Calculations on Heusler ScPd2Al with LDA yield a N(E) within ~0.2 eV of EF of 0.464 states/eV per atom and a Fermi-surface average of vF of 6.350 10⁵ m/s.
With GW (G₀W₀@PBE), we obtain for hexagonal diamond Si [P63/mmc] a calculated smallest direct gap of 1.636 eV. In experiments on Si (phase not stated), the smallest direct gap is 3.4 eV (4.2 K, at Γ point).
With PET-OMAD-S (machine-learned potential), we obtain for MnP-type palladium monosilicide [Pnma] a bulk modulus B0 of 158 GPa.
With PBEsol, we obtain for AlB2-type zirconium boride [P6/mmm] a bulk modulus B0 of 250 GPa. Experiment gives it a bulk modulus of 240.1 GPa (single crystal, 300 K, rectangular parallelepiped resonance).